Calculated properties

Ba$_2$TiNbO$_6$ [P4/mmm, #123] was studied in rVV10, where its mean density of states in a window of roughly ±0.2 eV centred on E$_F$ equals 0.216 states/eV per atom.

Within r2SCAN, AuCu$_2$Sn [Pmmn, #59] is found to have a calculated E$_g$ of 0.0 eV.

Within WC, InBeP [P4/nmm, #129] (fixed LiBeP cell) is found to have a mean density of states in a window of roughly ±0.2 eV centred on E$_F$ of 0.433 states/eV per atom.

Within GLLB-SC, ZrSiC$_2$ [P6$_3$mc, #186] ((0001) biaxial strain, ε$_∥$ = +1.5%, ε$_⊥$ = 0) is found to have a hole effective mass (harmonic mean over directions) of 1.031 m₀.

GaAlAsBi [Pmm2, #25] was studied in r2SCAN, where its atomic volume equals 27 Å³ per atom.

Within PBE, WCrB$_8$ [C2/m, #12] ((100) biaxial strain, ε$_∥$ = -4.5%, ε$_⊥$ = 0) is found to have an average nearest-neighbour interatomic distance of 1.779 Å, a shortest W nearest-neighbour distance of 2.128 Å and a distance from tungsten to the furthest atom in its first coordination sphere of 2.259 Å.

Within rigid-ion Morse (force field), MgO [F-43m] is found to have an atomic volume of 12 Å³ per atom. As measured, MgO (Fm-3m) has a volume of 9.35 Å³/atom (300 K, diffraction).

Within PBEsol, Ti8Al4CN3 [P-3m1] is found to have a formation energy from the elements of -1.2 eV atom⁻¹.

InGa$_4$As$_5$ [I-4, #82] was studied in revTPSS, where its hole effective mass (harmonic mean over directions) equals 0.067 m₀.

CdZn$_3$SSe$_3$ [R3m, #160] (+1% uniaxial deformation along [1-100]) was studied in revTPSS, where its calculated min. direct gap equals 1.296 eV.

Within PBE, KScO$_2$ [R-3m, #166] ((0001)-plane biaxial strain: -1.6%) is found to have a frequency of the lowest Γ-point optical mode (negative values denote imaginary frequencies) of 122.2 1/cm.

Within PBE, Ti$_4$CoNiCu$_2$ [P4mm, #99] ((110)-plane biaxial strain: +3.6%) is found to have a mean density of states in a window of roughly ±0.2 eV centred on E$_F$ of 0.892 states/eV per atom, a spin polarization around the Fermi energy of -18.73 %, a largest single-site spin moment (m$_{max}$) of 1.103 μB, an E$_{strain}$ of 24.36 meV per atom and an avg. in-plane stress (+ = tension) of 7.363 GPa.

A 2D form of BAs was studied in MACE-MPA-0+D3(BJ) (machine-learned potential), where its in-plane ⟨Y$_{2D}$⟩ equals 79.15 N/m.

Sc$_2$InAlN$_4$ [R3m, #160] ((0001)-plane biaxial strain: +1.5%) was studied in PET-MAD-S 1.6 (machine-learned potential), where its E$_{strain}$ equals 7.514 meV per atom and its avg. in-plane stress (+ = tension) equals 7.243 GPa.

Y$_3$In$_5$N$_8$ [Cmm2, #35] was studied in PW91, where its average electron effective mass equals 0.17 m₀.

SrZn$_2$Sb$_2$ [P-3m1, #164] was studied in optB88-vdW, where its atomic volume equals 28 Å³ per atom. Measurements on it find a volume of 27.06 Å³/atom (diffraction).

Within r2SCAN, MgScS$_2$I [I-4m2, #119] ((001)-plane biaxial strain: -1.5%) is found to have an out-of-plane strain normal to (001) of 1.550 %.

Within PBEsol, Ta$_2$W$_2$MoN$_5$ [C2, #5] (under 8 GPa pressure) is found to have a cell parameter a of 6.366 Å, a unit-cell parameter b of 4.954 Å, a c-axis length of 6.389 Å, a ρ of 14.76 g/cc, an average nearest-neighbour interatomic distance of 2.163 Å and a shortest N nearest-neighbour distance of 2.158 Å.

Within r2SCAN, InBi [Fm-3m, #225] is found to have an atomic volume of 31 Å³ per atom. Experimentally, InBi (P4/nmm) has a volume of 29.88 Å³/atom (diffraction).

Within B3LYP, Sc$_2$TaVO$_8$ [I-4, #82] ((001)-plane biaxial strain: -2%) is found to have a calculated E$_g$ of 4.3 eV.

cubic RbMnF$_3$ was studied in LDA, where its cell parameter a equals 4.121 Å, its ρ equals 4.683 g/cc, its average nearest-neighbour interatomic distance equals 2.231 Å, its shortest Rb nearest-neighbour distance equals 2.914 Å and its distance from rubidium to the furthest atom in its first coordination sphere equals 2.914 Å. As measured, RbMnF3 (Pm-3m) has a = 4.25 Å and a density of 4.317 g/cm³ (cubic perovskite, 300 K, X-ray density).

ZrTa3Si2 [Pmc21] was studied in PET-MAD-S 1.6 (machine-learned potential), where its formation energy from the elements equals -0.7 eV atom⁻¹.

51R-SiC ((0001)-plane biaxial strain: +1.5%) was studied in PET-OMat-S (machine-learned potential), where its atomic volume equals 11 Å³ per atom. As measured, unstrained SiC (51-layer polytype, R3m) has a volume of 10.34 Å³/atom (diffraction).

KCaCO$_3$F [P-6m2, #187] ((0001) biaxial strain, ε$_∥$ = +2%, ε$_⊥$ = 0) was studied in r2SCAN, where its average electron effective mass equals 0.61 m₀.

Ti$_2$NbVN$_4$ [R3m, #160] ((10-10)-plane biaxial strain: +3%) was studied in RPBE, where its calculated E$_g$ equals 0.0 eV.

FeBrI [R3m] was studied in rev-vdW-DF2, where its ρ equals 5.352 g/cc, its average nearest-neighbour interatomic distance equals 2.684 Å, its cell parameter a equals 3.827 Å, its c-axis length equals 19.27 Å and its Fe-site bond length averaged over the 6 nearest neighbours equals 2.706 Å.

LiAg$_2$Al [P4/mmm, #123] was studied in r2SCAN, where its mean density of states in a window of roughly ±0.2 eV centred on E$_F$ equals 0.236 states/eV per atom and its average v$_F$ equals 12.85 10⁵ m/s.

Within r2SCAN, LiInBr$_4$ [Cmmm, #65] is found to have an average electron effective mass of 0.33 m₀.

Within optB88-vdW, LiAlS$_2$ [R-3m, #166] is found to have a frequency of the lowest Γ-point optical mode (negative values denote imaginary frequencies) of 182.5 1/cm.

Sn$_2$PbSi [R3m, #160] (-1% uniaxial deformation along [0001]) was studied in r2SCAN, where its atomic volume equals 33 Å³ per atom.

BiSbTe [P3m1, #156] (+4.5% [1-100] uniaxial strain, lateral dimensions fixed) was studied in PBEsol (remark: doubtful), where its E$_{strain}$ equals 13.56 meV per atom.

MgCd$_2$Hg$_3$Se$_6$ [P3m1, #156] was studied in SevenNet-l3i5 (machine-learned potential), where its atomic volume equals 30 Å³ per atom.